Formula  Symmetry  System  Functional  Remark  Result  experiment
Cu4Ni4Rh  I4/mmm  -  PET-OMat-S (machine-learned potential)  -  heat of formation 0.05 eV atom⁻¹  -
InAl5PAs5  Cm  -  TPSS  -  hole effective mass (harmonic mean over directions) 0.279 m_0  -
LaZnSi  I41md  -  WC  -  electronic density of states near the Fermi level (within about 0.4 eV) 0.653 states/eV per atom  -
TaPd  P4/nmm  (100) surface, 6.6 Å film  WC  -  electronic density of states near the Fermi level (within about 0.2 eV) 1.279 states/eV per atom  -
PbFCl-type gadolinium oxide chloride(100) slab  -  9.7 Å thick film  PBEsol  -  EA 2.91 eV  -
Zn2PBr  I-42d  H(i)^{0} center, calculated in a cell of 32 atoms  LDA  doubtful: the moment doesn't fit the electron count, so bands are partly filled on this k-mesh  total spin magnetic moment of the cell 0.815 μ_B; max. atomic spin moment m_s 0.313 μ_B  -
AlB2-type uranium diboride  -  -  r2SCAN  -  atomic volume 11.0 Å^3/atom  volume = 11.28 Å³/atom (diffraction)
Ga4Pd3IrCa2  C222  -  r2SCAN  -  cell length a 5.992 Å; b-axis length 6.011 Å; unit-cell edge length c 10.31 Å  -
zirconium(IV) oxide  Pca21  Sb(Zr) center, 1 of 16 replaced  PBEsol  -  total spin magnetic moment of the cell 1 μ_B; max. atomic spin moment m_s 0.184 μ_B  -
Ca2Rh  Fm-3m  (111) surface, 3.9 Å film  PBEsol  -  electronic density of states near the Fermi level (within about 0.2 eV) 0.790 states/eV per atom  -
MoZnF6(11-20) slab  R-3  5.2 Å thick film  HSE12s  -  VBM depth below vacuum 8.19 eV  -
Zn6CuZr2  P-3m1  -  HSE06  -  calculated band gap 0.00 eV  -
trinickel disulphide(0001) slab  R32  9.3 Å thick film  PBEsol  -  calculated band gap 0.00 eV  bulk Ni3S2 (R32): band gap = 0 eV (a metal, no gap)
Ca4AlSn3  I4/mcm  (101) surface, 10.6 Å film  r2SCAN  -  surface energy per unit area 0.80 J/m^2  -
Pt8Sc4Y3La  I4/mmm  -  PBEsol  -  heat of formation -1.14 eV atom⁻¹  -
Sn3AgAu4Sr2  P-4m2  V(Au)^{0} center (site 2 of 3), calculated in a cell of 30 atoms  OFR2  -  electronic density of states near the Fermi level (within about 0.4 eV) 0.414 states/eV per atom  -
CsRbSe  P4/nmm  -  r2SCAN  -  cell length a 5.833 Å; unit-cell edge length c 8.250 Å; crystallographic density D_x 3.518 g/cm^3; mean nearest-neighbor separation 3.551 Å; average distance d_avg from Se to the 8 nearest atoms 3.573 Å  -
GaTlO2(010) slab  Ima2  8.0 Å thick film  HSE06  -  calculated band gap 2.81 eV  -
YLaP2  P4/mmm  Ba(Y) center, 1 of 8 replaced  HSE03  -  electronic density of states near the Fermi level (within about 0.4 eV) 0.282 states/eV per atom  -
Zn2CuIrBa4(11-20) slab  P-6m2  11.1 Å thick film  r2SCAN  -  electronic density of states near the Fermi level (within about 0.2 eV) 0.655 states/eV per atom  -
germanium disulphide  I-42d  Ir(Ge) center, 10% Ir-doped  TASK  -  calculated maximum bandgap in the neighbourhood of the Fermi energy 0.613 eV; calculated HOMO-LUMO energy gap ΔE_HL 0.000 eV  undoped GeS2 (phase not stated): band gap = 3.4 eV
CaRhP  P213  -  HSE06  -  electronic density of states near the Fermi level (within about 0.4 eV) 0.213 states/eV per atom  -
MgC2  P42/mnm  -  PBEsol  -  atomic volume 12.6 Å^3/atom  -
Ba2Au3Zn4Sn  P-4m2  neutral C interstitial, 30-atom cell  r2SCAN  -  largest atomic shift in the host crystal 0.985 Å  -
Sn2Tl4La3  C2/m  -  TM  -  electronic density of states near the Fermi level (within about 0.4 eV) 0.377 states/eV per atom  -
Cd4ZnS5  Imm2  (100) surface, 4.0 Å film  SG4  doubtful: it includes the strain energy of another functional's geometry  surface energy per unit area 0.31 J/m^2  -
Ta2La2O5Se2  I4/mmm  La(i)^{0} center, calculated in a cell of 33 atoms  r2SCAN+SOC  doubtful: the average over energy may be far from the value at the Fermi level itself, and can even change the other way  electronic density of states near the Fermi level (within about 0.4 eV) 0.358 states/eV per atom  -
WSnO5  C2  Al(Sn) center, 1 of 4 replaced  GAM  -  total spin magnetic moment of the cell 1 μ_B; max. atomic spin moment m_s 0.649 μ_B  -
Sn3TaS4Se4  Pm  -  rVV10  -  frequency of the lowest Γ-point optical mode (negative values denote imaginary frequencies) 47.36 1/cm  -
Ge3SnSi4  Cm  -  r2SCAN  -  mixing energy relative to Ge3Si5 and Ge3Sn5 in the I-42m structure 31.86 meV/atom  -
PbSr4S5(110) slab  I4/m  13.3 Å thick film  r2SCAN  -  surface energy per unit area 0.71 J/m^2  -
silver tetracyanoborate  P-43m  Ir(Ag) center, 1 of 4 replaced  HSE06  doubtful: a label or description may not fit the structure that was computed  change in cell volume per atom -9.645 %  -